Simulation summary

| crystal | space group | case | method | result | measured |
|---|---|---|---|---|---|
| TiO₂ | Pmmn | - | rev-vdW-DF2 | volume 11.4 Å³ per atom | TiO2 (P42/mnm): volume 10.40 Å³/atom (diffraction) |
| Sn₃ThN | P4/nmm | spin-unpolarized | r²SCAN | volume 25.9 Å³ per atom | - |
| Pt3Pd/Ir(111), 30 °C, 2000 Pa | - | - | PBE | lowest exchange energy with the second layer 0.45 eV; barrier of O + H 0.89 eV; barrier of OH + H 0.31 eV; log10 of the cleaning time in seconds 1.86 | - |
| SrGeTeO₆ | P312 | (0001) face | band alignment in G0W0 (on r2SCAN's bands) | ionisation energy by G0W0 6.29 eV; electron affinity by G0W0 at the most stable face 0.15 eV | - |
| SnCuF₆ | P1̄ | - | r2SCAN, with faces that a learned potential relaxed and DFT didn't | formation energy of a 5 nm particle, from slabs that a learned potential relaxed and DFT didn't -2.337 eV per atom | - |
| beryllium-doped InAs containing 47 mol% GaAs, with a dopant concentration of 10^18.8 cm⁻³, after growth in 10^−1 bar of hydrogen at 900 °C and anion share 0.55 followed by annealing at 400 °C | - | - | HSE (33% exact exchange) defect energies in mass action | log10 of the holes per cm³ 18.80; log10 of the compensating charge per cm³ 14.41; log10 of the solubility per cm³ 19.55; supersaturation -0.348 eV | - |
| PbCaGe₂Cl₁₄ | P3̄1c | - | vdW-DF-cx | density 2.49 g/cm³; energy above competing phases 40 meV/atom | - |
| Al₂CaO₄ | P2₁/m | compare: structure | RPBE | band gap in RPBE 4.73 eV | - |